PBEsol run on Si5C (space group Imm2), at 4.5 GPa finished: volume = 16 Å³ per atom
PBEsol run on RhAu (space group I4₁/amd) finished: lowest optical phonon at the zone centre (negative if imaginary) = 127.2 cm⁻¹
PET-OMAD-S (machine-learned potential) run on Y₄InGa₃Se₂ (space group Pm) finished: transverse speed of sound in a polycrystal = 2.749 km/s, elastic Debye temperature = 322.3 K
HSE06 run on Ba₂LaRuO₆ (space group P1̄), at 16 GPa (remark: not the ground state) finished: density = 7.205 g/cm³, mean distance to the nearest neighbour = 2.093 Å, shortest distance from O to its first shell of neighbours = 1.903 Å, change in volume = -9.319 %
PBEsol run on Cd₂GeSiAs₄ (space group I4̄) finished: bulk modulus = 63 GPa
HSE06 run on Ga₆As₅N (space group P31m) finished: energy of formation = -0.4 eV per atom
HISS run on MgRh₂NiC (space group P4/mmm) finished: bulk modulus = 225 GPa
rev-vdW-DF2 run on rock-salt InAs finished: density of states within about 0.4 eV of the Fermi level = 0.542 states/eV per atom
HSE06 run on GdCuOSe (space group P4/nmm) finished: lowest optical phonon at the zone centre (negative if imaginary) = 53.87 cm⁻¹
LDA run on HfSn₂O₆ (space group P3̄1m), +1.2% uniaxial strain along [0001] finished: energy relative to the unstrained cell = 0.735 meV/atom, uniaxial stress, positive in tension = 1.630 GPa
r2SCAN run on ordered Ta₅Mo₀.₅W₀.₅ (space group C2/m) (remark: without LO-TO splitting) finished: top optical phonon = 204 cm⁻¹
DD-r2SCANH run on ZnCd₄S₂Se₃ (space group R3m) finished: theoretical band gap = 2.0 eV
r2SCAN run on AlB₄N₅ (space group Imm2), at 6 GPa finished: longest distance from Al to its first shell of neighbours = 1.820 Å, change in volume = -1.718 %
MACE-MPA-0 (machine-learned potential) run on CdRhNiHg (space group F4̄3m) finished: volume = 16 Å³ per atom
PBEsol run on Ta₃Mo₃Pt₂ (space group R32) finished: transverse speed of sound in a polycrystal = 2.626 km/s, elastic Debye temperature = 346.9 K
r2SCAN run on YAuO2 (space group P63/mmc) finished: lowest optical phonon at the zone centre (negative if imaginary) = 26.32 cm⁻¹, mean electronic relative permittivity = 5.118, long-wavelength refractive index (mean over directions) = 2.262, birefringence (extraordinary less ordinary index) = -0.105
LDA run on ordered Ti₃Te₀.₅Se₁.₅ (space group Amm2) finished: density of states within about 0.4 eV of the Fermi level = 0.703 states/eV per atom
MS-B86bl run on SrFe₂Sb₂ (space group P3̄m1), on the lattice of SrMn2Sb2 (remark: doubtful: it relaxed to a cell whose proportions differ from the given one's by over 8%) finished: net moment = 1.3 μB per atom
r2SCAN run on BaCuNiGa (space group R3m) finished: energy of formation = -0.2 eV per atom
WC run on MoRu (space group Pmmn) finished: density of states within about 0.2 eV of the Fermi level = 0.980 states/eV per atom, mean Fermi velocity = 4.140 10⁵ m/s
PBEsol run on Ba₂Ni₂In (space group R3̄m), at 4 GPa finished: density of states within about 0.2 eV of the Fermi level = 1.040 states/eV per atom
r2SCAN+rVV10 run on Bi₄S₃OCl₄ (space group P3m1) finished: energy of formation = -0.9 eV per atom
PBEsol+SOC run on Pt₃Si (space group Pm3̄m) finished: density of states within about 0.2 eV of the Fermi level = 0.393 states/eV per atom, mean Fermi velocity = 2.510 10⁵ m/s
HSE06 run on MgHg₂Te₃ (space group Imm2), at 2 GPa finished: theoretical smallest direct gap = 1.101 eV
r2SCAN run on HfAl₇ (space group Fm3̄m), on the lattice of HfGa7 finished: mean distance to the nearest neighbour = 2.908 Å, mean distance from the Al site to its 12 nearest neighbours = 2.908 Å
PBEsol run on Ge₇S₅Se₂ (space group R3̄m) finished: shear modulus (Hill average) = 52.14 GPa, Young's modulus (Hill average) = 125.3 GPa, elastic constant C11 = 135.7 GPa, elastic constant C12 = 28.54 GPa, elastic constant C13 = 46.63 GPa, elastic constant C33 = 116.0 GPa
PBEsol run on TiAuAl (space group F4̄3m) finished: shear modulus (Hill average) = 58.47 GPa, Young's modulus (Hill average) = 152.6 GPa, elastic constant C11 = 185.9 GPa, elastic constant C12 = 102.7 GPa, elastic constant C44 = 73.44 GPa
r2SCAN run on ordered CaSe₀.₈Te₀.₂ (space group I4/m), -3% biaxial strain in the (001) plane (remark: without LO-TO splitting) finished: top optical phonon = 243 cm⁻¹
PET-OMat-S (machine-learned potential) run on Pb2Zn5S5Te2 (space group R3m) (remark: without LO-TO splitting) finished: top optical phonon = 306 cm⁻¹
rev-vdW-DF2 run on berndtite (SnS₂) (space group P3̄m1) finished: mean lattice thermal conductivity at 300 K = 9.503 W/(m K), lattice thermal conductivity across the c axis at 300 K = 13.18 W/(m K), mean lattice thermal conductivity at 300 K with a single isotope of each element = 9.689 W/(m K) [experiment: SnS2 (P-3m1): thermal conductivity 3.45 W/(m K) (nanostructure, 16 nm, in the basal plane, 295 K, microfabricated thermoelectric measurement platform)]
HSE06 run on NbAg₄ (space group I4/m) finished: volume = 17 Å³ per atom
r2SCAN run on CaNi₂SiAs (space group I4mm) finished: density = 5.551 g/cm³, mean distance to the nearest neighbour = 2.455 Å, lattice constant a = 3.994 Å, lattice constant c = 9.770 Å, mean distance from the Ni site to its 4 nearest neighbours = 2.323 Å